At the PBEsol level, fluorite TiO2 (space group Fm-3m) shows an atomic volume of 9.1 Å³ per atom. As measured, TiO2 (P42/mnm) has a volume of 10.39 Å³/atom (diffraction). At the PBEsol level, AlInMgO4 (space group R3m, rhombohedral) (-0.8% biaxial strain parallel to (0001)) shows an atomic volume of 11.1 Å³ per atom.